Cu2TiSe3 (Cm) by HSE06 => calculated band gap 1.24 eV
HfZr5GaSb2 (Amm2) by HSE12 => calculated band gap 0.00 eV
CdBiAsO5 (P-1) by LDA => calculated band gap 3.03 eV
MgGa5 (C2/m) by HSE06 => calculated band gap 0.00 eV
germanium phosphide (R3m), two-dimensional (2D) nanosheet, 1-layer slab by r2SCAN => calculated band gap 1.71 eV; vs observed: bulk GeP (C2/m): band gap 0.9 eV
NiAlS2 (I-42d), (110) surface, 5.5 Å film by HSE06 (remark: doubtful) => calculated band gap 1.50 eV
perovskite SrIrO3 (001) (Pnma), 11.0 Å slab by HSEsol+SOC => calculated band gap 0.45 eV; vs observed: bulk SrIrO3 (Pnma): band gap 0 eV (a metal, no gap)
RhAsS (001) (P2_13), 11.5 Å slab by HSE06 => calculated band gap 0.87 eV; vs observed: bulk RhAsS (phase not stated): band gap 1.2 eV
MoNi2Si2 (100) (P4/mbm), 13.4 Å slab by LDA => calculated band gap 0.00 eV
Nb6ZrV2Cr3 (Cmmm) by HSE06 => calculated band gap 0.00 eV
UFeSi (010) (Pnma), 7.7 Å slab by LDA => calculated band gap 0.00 eV
KOsOBr4 (C2/m), sheet, 1 layer by HSE06+D3(BJ) => calculated band gap 0.00 eV
YSc2In2N5 (I4/mmm), (110) surface, 9.3 Å film by PBEsol => calculated band gap 0.24 eV
AgCuGeSe3 (010) (Cc), 18.1 Å slab by PBEsol (remark: doubtful: the gap is so narrow that the bands may be crossed or inverted) => calculated band gap 0.08 eV
TaMn2B4 (010) (Immm), 6.2 Å slab by HSE06 => calculated band gap 0.00 eV
Ta2Co3 (Fdd2) by HSE06 => calculated band gap 0.00 eV
TlHF2 (100) (I4/mcm), 14.6 Å slab by LDA => calculated band gap 3.57 eV
Ni3CuAl2 (100) (Cmmm), 3.5 Å slab by HSE06 => calculated band gap 0.00 eV
Sb2Sc2Se3Te3 (Cm) by HSE06+D3 => calculated band gap 0.86 eV
Pt3Zn2 (110) (P4/mmm), 6.0 Å slab by LDA => calculated band gap 0.00 eV
CaBi2O4 (001) (C2/m), 6.1 Å slab by GW (G0W0 from r2SCAN) => calculated band gap 4.30 eV
CaLaNi4Ge2 (P-6m2), (11-20) surface, 4.1 Å film by HSE06 => calculated band gap 0.00 eV
Ga2BAs2Sb (100) (Imm2), 3.9 Å slab by HSEsol+SOC => calculated band gap 2.01 eV
Fe7GaAl4 (10-10) (P-3m1), 3.5 Å slab by mBEEF => calculated band gap 0.00 eV
Mo4Cr (110) (I4/m), 9.7 Å slab by HSE06 => calculated band gap 0.00 eV
YNb2B6, (10-10) film, about 14 Å thick ({11-20} on the underlying hexagonal axes), with Cr for the outermost Nb by HSE06 => calculated band gap 0.00 eV
BaAg2Sn2 (100) (I4/mmm), 9.6 Å slab by HSE06 => calculated band gap 0.00 eV
HfAgZn (11-20) (P-6m2), 6.8 Å slab by HSE06 => calculated band gap 0.00 eV
Fe3Pt2Ni (100) (C2/m), 12.8 Å slab by HSE12s => calculated band gap 0.00 eV
Si4CGe3 (I-42m) by HSE12s+SOC => calculated band gap 0.74 eV
Ru3PtAl4 (11-20) (R-3m), 8.4 Å slab by HSE06 => calculated band gap 0.00 eV
PtS2Cl2 (C2/m), two-dimensional (2D) nanosheet, N = 2 layers by GW (G0W0 from r2SCAN) => calculated band gap 1.95 eV